Computed values

crystal; symmetry; system; theory; remark; result; experimental value
NbBO4; I41/amd; temperature: 300, grain: 20, mass of: Nb, mass: 50.9; Boltzmann equation in r2SCAN, with Nb's mass set to 50.9; -; "average lattice thermal conductivity at 300 K (BTE, r2SCAN) with the atomic mass of one element changed 47.01 W m-1 K-1; maximum directional κ_L at 300 K from the r2SCAN phonon Boltzmann transport equation with one element's mass modified 58.14 W m-1 K-1; smallest principal component of the lattice thermal conductivity tensor at 300 K from the Boltzmann transport equation with r²SCAN and a modified mass for one element 41.44 W m-1 K-1; lattice thermal conductivity anisotropy κ_max/κ_min at 300 K with one element's mass changed (BTE, r2SCAN) 1.40; isotopically pure average lattice thermal conductivity at 300 K (r2SCAN, BTE, one element's mass changed) 47.27 W m-1 K-1; r²SCAN BTE mode-averaged phonon linewidth normalized by frequency at 300 K with mass substitution on one element 0.6 %"; -
Y2PdH4; I4/mmm; -; a learned potential, on a structure that the potential relaxed and DFT didn't; -; "volume after relaxation with a machine-learning interatomic potential instead of DFT 11.46 A^3/atom; MLFF formation energy E_form of the MLFF-optimised structure without DFT re-optimisation -0.674 eV per atom; ΔE_MLIP vs. competing phases (MLIP-relaxed, not DFT-relaxed) 97 meV atom⁻¹"; -
cubic potassium thallium oxide KTlO; F-43m; -; r2SCAN+rVV10; -; ΔE_f -1.0 eV per atom; -
tetragonal tantalum iron osmium antimonide Ta3Fe2OsSb3; I-4m2; -; r2SCAN; -; theoretical direct gap E_g^dir 1.45 eV; -
hexagonal barium strontium chloride Ba2SrCl6; P-62m; -; HSE06; -; theoretical direct gap E_g^dir 5.66 eV; -
LiGe; I41/a; -; HSE06; -; theoretical VBM–CBM gap 0.0 eV; -
trigonal lithium thallium iridium chloride LiTl2IrCl6; P-3m1; -; r2SCAN+rVV10; -; ε(0) 15; -
WMoS4; P-6m2; -; r2SCAN+D4; -; ΔE_f -1.0 eV per atom; -
trigonal copper zinc indium oxide CuZn2InO4; P-3m1; -; r2SCAN; -; atomic volume 13 A^3/atom; -
cubic scandium gold germanide ScAuGe; F-43m; -; r2SCAN; -; net magnetization 0.0 Bohr magnetons per atom; -
cubic lithium iron dioxide; Fd-3m; -; r2SCAN+U; -; mass per unit volume 4.31 g/cc; LiFeO2 (cubic, Fm-3m): density = 4.368 g/cm³ (single crystal)
CaCO3; P21/m; -; r2SCAN; -; net magnetization 0.0 Bohr magnetons per atom; -
monoclinic chromous sulfide; C2/c; -; r2SCAN; -; effective mass of electrons 0.44 m_0; -
trigonal Hf2GeTe2; P-3m1; -; r2SCAN; -; bulk resistivity at room temperature 26 uOhm cm; -
double perovskite Cs2NaSbCl6; -; -; HSE06; -; theoretical VBM–CBM gap 3.9 eV; -
tetragonal Bi2ScO4Cl; P4/mmm; -; r2SCAN+rVV10; -; "mass per unit volume 7.53 g/cc; E_hull (compound itself excluded from the hull) 8 meV atom⁻¹; cohesive energy of the solid 4.96 eV per atom"; -
monoclinic calcium titanium oxide Ca2Ti3O8; P2/m; -; r2SCAN; -; "high-frequency relative permittivity 4.30; frequency of the lowest Γ-point optical mode -109 1/cm; top of the phonon spectrum at Γ with the LO–TO correction applied 756 1/cm"; -
AgBiTi2O6; Cm; start: r²SCAN; G0W0 from r2SCAN; -; "lowest direct QP gap from one-shot GW starting from r2SCAN 3.63 eV; difference between the direct and fundamental band gaps (G0W0 from r2SCAN) 0.17 eV"; -
A15 Mo3Ir; -; -; r2SCAN; -; atomic volume 15 A^3/atom; -
alpha-lithium metagallate; -; -; the Bethe-Salpeter equation (on r2SCAN's bands, from G0W0's gap); -; theoretical lowest dipole-allowed excitonic transition energy (using the G_0W_0 gap) 6.73 eV; -
hexagonal hafnium vanadium indium carbide HfVInC; P-6m2; -; r2SCAN; -; ΔE_f -0.6 eV per atom; -
tetragonal lithium magnesium antimonide LiMgSb; P42/mmc; -; r2SCAN; -; theoretical VBM–CBM gap 1.0 eV; -
GdN; Fm-3m; -; r2SCAN; -; harmonic vibrational heat capacity per unit volume at 298 K calculated with r2SCAN 2.33 MJ/(m³·K); -
orthorhombic molybdenum(IV) telluride; -; -; r2SCAN+rVV10; -; atomic volume 26 A^3/atom; MoTe2 (P63/mmc): volume = 24.96 Å³/atom (diffraction)
TiSnO3; P-31m; -; r2SCAN; -; theoretical Kane energy E_P of the lowest direct interband transition 0.18 eV; -
TlVO3; Cm; -; r2SCAN+rVV10; without LO-TO splitting; highest-frequency Γ mode without LO–TO splitting 919 1/cm; -
Sr2AlSi2; I4/mmm; -; PBEsol; -; atomic volume 28 A^3/atom; -
trigonal platinum gallium silicide Pt3Ga5Si; P3m1; -; r2SCAN; -; "solar absorptance of a flat surface 25 %; plasmonic quality factor −ε_1/ε_2 at 532 nm 0.92; reflectance at 532 nm 59 %; visible light transmission (VLT) at 10 nm film thickness 51 %; polarization contrast in reflectance at 532 nm 5 points"; -
orthorhombic thorium cobalt boride ThCoB4; Cmmm; -; r2SCAN; -; atomic volume 11 A^3/atom; -
Ba2Bi; I4/mmm; -; r2SCAN; -; r2SCAN resistivity of a square wire of width 8 nm at 300 K 136.3 uOhm cm; -
hexagonal barium strontium oxide Ba3SrO4; P63/mmc; -; r2SCAN; -; theoretical VBM–CBM gap 2.5 eV; -
cubic SrCaPd4 intermetallic; F-43m; -; r2SCAN; -; "mass per unit volume 7.85 g/cc; E_hull (compound itself excluded from the hull) 9 meV atom⁻¹; cohesive energy of the solid 4.06 eV per atom; DOS at E_F 0.44 per eV per atom"; -